Within PBEsol, MoMnGaC (P-3m1) is found to have an average volume per atom of 11.9 Å3/atom.
Within rVV10, CCl3F3Si (C2/m) is found to have an average volume per atom of 20.2 Å3/atom. When CCl3F3Si (C2/m) is measured, the volume is 21.24 Å³/atom (diffraction).
KLaFeCl6 (P312) (on the lattice of KYFeCl6) was studied in WC, where its theoretical energy gap equals 0.00 eV.
Xe (R-3m) (at a pressure of 4 GPa) was studied in rVV10, where its average volume per atom equals 41.3 Å3/atom.
Within rev-vdW-DF2, Sn2Li2YCa (P-3m1) is found to have an average volume per atom of 24.6 Å3/atom.
In3MgIr (Pm-3m) was studied in PET-OMat-S (machine-learned potential), where its incompressibility equals 57 GPa.
Ru7Si2O12 (C2/c) (on the lattice of Fe7Si2O12) was studied in HSE06, where its theoretical energy gap equals 0.00 eV.
Within PBEsol+U, HfPbO3 (Amm2) is found to have an orientationally averaged effective hole mass (harmonic average) of 0.565 m₀.
TaMoS2Te2 (P3m1) was studied in r²SCAN+D3(BJ), where its average volume per atom equals 22.0 Å3/atom.
Within HSE06, GeSiO4 (F-43m) is found to have a ρ_calc of 2.440 g/cc, a nearest-neighbor distance averaged over all atoms of 1.621 Å, a cell length a of 7.653 Å and a mean Ge-site bond distance (CN = 4) of 1.712 Å.
CsBi4Te6 (C2/m) (+2% biaxial strain in the (100) plane, other dimensions held) was studied in PET-OMAD-S (machine-learned potential), where its strain energy per atom equals 5.070 meV/atom and its average in-plane normal stress (+ tensile, − compressive) equals 1.075 GPa.
Within HSE06, Ni2PtPdZr4Si4 (Pm) is found to have an average volume per atom of 17.4 Å3/atom.
Hg2Cd5Te7 (R3m) was studied in MACE-MPA-0 (machine-learned potential), where its lowest ω_opt(Γ) (< 0 if imaginary) equals 14.14 cm-1.
Within mBEEF, XeF2 (I4/mmm) is found to have a theoretical energy gap of 3.71 eV.
Within PBEsol, Al3GaMn4 (Pmmm) (collinear AFM, moments changing sign from one (010) plane to the next) is found to have a magnetic moment per atom of 0.00 μB/atom.
SnSiTe3 (P-31m) ((0001)-plane biaxial strain: +0.75%) was studied in mTASK, where its electronic DOS in a window of about ±0.2 eV centered on the Fermi energy equals 0.357 states/eV per atom.
Fe2Ni (Immm) was studied in AM05, where its electronic DOS in a window of about ±0.2 eV centered on the Fermi energy equals 0.832 states/eV per atom, its Fermi velocity averaged over the Fermi surface equals 3.068 10⁵ m/s, its spin polarization around the Fermi energy equals -57.35 % and its highest spin magnetic moment among all atomic sites equals 2.528 Bohr magnetons.
Al3Co3Nb2TaLi3 (Cc) was studied in r2SCAN (remark: doubtful: the gap is so narrow that the bands may be inverted), where its electron band mass equals 1.89 m₀.
Within rVV10, AlGa7Te8 (P3m1) is found to have a shear modulus (VRH average) of 14.95 GPa, a Young's modulus (Voigt–Reuss–Hill average) of 37.69 GPa, an elastic stiffness coefficient c11 of 66.29 GPa, an elastic stiffness coefficient c12 of 19.65 GPa, an elastic stiffness coefficient c13 of 11.47 GPa and an elastic stiffness coefficient c33 of 33.60 GPa.
Within WC, PbTh (Pm-3m) (remark: doubtful) is found to have a Fermi velocity averaged over the Fermi surface of 3.383 10⁵ m/s.
V3C2 (Cmcm) was studied in SevenNet-0 (machine-learned potential), where its E_f equals -0.58 eV atom⁻¹.
Within r2SCAN, Bi2CdMgNaRb (Pmm2) is found to have an average volume per atom of 34.1 Å3/atom.
SnCdO2 (Pmm2) (at a pressure of 8 GPa) was studied in r2SCAN, where its electron band mass equals 0.28 m₀.
Within EAM (force field), Au4Ti (I4/m) (ε_[110] = +1.5%, uniaxial) is found to have a strain energy per atom of 0.659 meV/atom and a σ (uniaxial, tension positive) of 0.774 GPa.